First-principles data

AlCuTi (P3m1) by PET-OMAD-S (machine-learned potential) (remark: without LO-TO splitting) => ω$_{max}$(Γ) 291 cm⁻¹
MgO (Fm-3m) by DFT-PBE => Voigt–Reuss–Hill shear modulus 118.0 GPa, Hill Young's modulus E$_{H}$ 280.5 GPa, C$_{11}$ 270.1 GPa, C$_{12}$ 90.01 GPa, C$_{44}$ 141.4 GPa [lab value: shear modulus = 129.4 GPa (periclase), Young's modulus = 315 GPa (ceramic, 293 K), C11 = 289 GPa (rock-salt), C12 = 93 GPa (periclase, single crystal, 298 K), C44 = 156.1 GPa (single crystal, 298 K, adiabatic)]
Ti2CGe MAX phase (P63/mmc) by LDA (VWN) (remark: doubtful) => DOS near E$_{F}$ (about ±0.2 eV) 0.396 states/eV per atom
wurtzite AlN (P63mc), +3% uniaxial strain along [1-100] by WC => hole effective mass (harmonic mean over directions) 0.666 mₑ
CaMg$_{2}$N$_{2}$ (P$\bar{3}$m1) by PBE+D3 => hole effective mass (harmonic mean over directions) 0.431 mₑ
As$_{2}$Mg$_{3}$ (C2/m) by PET-OMAD-S (machine-learned potential) => Voigt–Reuss–Hill shear modulus 24.56 GPa, Hill Young's modulus E$_{H}$ 63.99 GPa, maximum zone-centre vibrational frequency of the computational cell 344.5 cm⁻¹, Poisson's ratio from the Hill-averaged bulk and shear moduli 0.303, aggregate compressional wave velocity V$_{P}$ 4.962 km/s, shear sound speed (polycrystalline) 2.639 km/s
CuGaNi (P3m1), on the lattice of NiCuAl by DFT (LDA) => DOS near E$_{F}$ (about ±0.2 eV) 0.540 states/eV per atom, average v$_{F}$ 4.942 10⁵ m/s
CsK$_{2}$Sb (Fm$\bar{3}$m), at 6 GPa by DFT-PBEsol (remark: without LO-TO splitting) => ω$_{max}$(Γ) 149 cm⁻¹
hcp Hf (P6$_{3}$/mmc), at 3 GPa by DFT-PBEsol => Debye temperature from elastic constants 242.7 K [lab value: Hf (hex, P63/mmc) at ambient pressure: Debye temperature = 252 K]
AlB2-type TiB2 (P6/mmm), at 7.5 GPa by MS2 => DOS near E$_{F}$ (about ±0.2 eV) 0.125 states/eV per atom
rock-salt LaSe (Fm-3m), +0.5% biaxial strain in the (001) plane by DFT-PBEsol => calculated energy band gap 0.0 eV [lab value: unstrained LaSe (NaCl type, Fm-3m): band gap = 0 eV (a metal, no gap)]
CrB-type BMo by PW91 => DOS near E$_{F}$ (about ±0.2 eV) 0.445 states/eV per atom, average v$_{F}$ 5.842 10⁵ m/s
CuPZn (F$\bar{4}$3m) by DFT-PBEsol (remark: without LO-TO splitting) => ω$_{max}$(Γ) 223 cm⁻¹
α-cristobalite O$_{2}$Si, at 6 GPa by LAK => mean atomic volume 11 A^3/atom [lab value: O2Si (P41212) at ambient pressure: volume = 14.27 Å³/atom (296 K, diffraction)]
NaO$_{2}$Tl (R$\bar{3}$m) by DFT (LDA) => calculated energy band gap 0.6 eV
Cu$_{2}$NiRu (I4/mmm), on the lattice of NiAgCu2 by PW91 => DOS near E$_{F}$ (about ±0.2 eV) 1.112 states/eV per atom, average v$_{F}$ 1.971 10⁵ m/s, spin polarization around the Fermi energy -45.73 %, largest atomic spin magnetic moment 1.044 Bohr magnetons
bcc Mo, at 5 GPa by DFT-PBEsol => room-temperature resistivity 5 μΩ-cm [lab value: Mo (bcc, Im-3m) at ambient pressure: resistivity = 5.2 μΩ cm (273 K)]
STeZn$_{2}$ (P$\bar{4}$m2), +3.6% biaxial strain in the (001) plane by DFT-PBEsol => mean atomic volume 24 A^3/atom
PdZn (P4/mmm), on the lattice of NiZn by PET-OMAD-S (machine-learned potential) => C$_{44}$ 180.5 GPa, Poisson's ratio from the Hill-averaged bulk and shear moduli 0.360, aggregate compressional wave velocity V$_{P}$ 6.623 km/s, shear sound speed (polycrystalline) 3.099 km/s, Debye temperature from elastic constants 460.4 K
LiH (Fm-3m), at 20 GPa by PET-OMAD-S (machine-learned potential) (remark: without LO-TO splitting) => ω$_{max}$(Γ) 936 cm⁻¹ [lab value: LiH (Fm-3m) at ambient pressure: highest zone-centre phonon = 590.4 cm⁻¹ (zone-centre TO phonon)]
AgAlCu (P3m1) by DFT (LDA) => DOS near E$_{F}$ (about ±0.2 eV) 0.293 states/eV per atom, average v$_{F}$ 9.460 10⁵ m/s, directionally averaged bare plasma frequency 7.801 eV, intraband plasma frequency ω$_{p}$ (E ∥ ab) 7.521 eV, ω$_{p}$ ∥ c 8.332 eV, bulk resistivity × MFP, directional mean 8.841 10⁻¹⁶ Ω m²
SeTeZn$_{2}$ (P$\bar{4}$m2), -3.6% biaxial strain in the (001) plane by MACE-MPA-0 (machine-learned potential) => total energy per atom referenced to zero strain 13.52 meV/atom, average of the two in-plane principal stresses (tension taken as positive) -2.299 GPa
CsCl-type AgLi by rSCAN => mean atomic volume 16 A^3/atom [lab value: volume = 15.90 Å³/atom (diffraction)]
H$_{2}$Ti (I4/mmm), on the lattice of ZrH2 by DFT (r2SCAN) => in-plane ρλ product 22.49 10⁻¹⁶ Ω m², ρλ along the c-axis 20.17 10⁻¹⁶ Ω m²